Simulation summary

RPBE predicts that monoclinic SnTiS4 (P2/m) (remark: doubtful: it includes the strain energy of another functional's geometry) has a formation energy of -0.7 eV per atom. MACE-MPA-0 (machine-learned potential) gives a nanosheet of Sn4SeS3Te4 a mixing enthalpy ΔH_mix with respect to SnSeTe and SnSTe in the same 2D structure of 0.569 meV per atom. DFT (PBE) predicts that tetragonal SrBaO2 (110) (P4/mmm) (thickness t = 10.9 Å) has an E_vac − E_CBM of 1.1 eV. MACE-MPA-0 (machine-learned potential) gives hexagonal TaSiC2 (P63mc) a compression modulus of 163 GPa. PET-MAD-S 1.6 (machine-learned potential) gives monoclinic CdBa3Ge4Si (Cm) a compression modulus of 44 GPa. PBE+D3(BJ) predicts that a nanosheet of PbO-type FeTe (3-layer stack) has a work function φ of 4.3 eV. Experiment gives FeTe (P4/nmm) a work function of 4.43 eV (film, 10 layers, (001) face, UPS). DFT (r2SCAN) predicts that orthorhombic Ir2TiWO8 (001) (Immm) (thickness t = 9.8 Å) has a work function φ of 5.3 eV. MACE-MPA-0 (machine-learned potential) predicts that a neutral La vacancy in tetragonal LaC2 (I4/mmm) (24-atom cell, C-rich) has an E_f of 5.0 eV.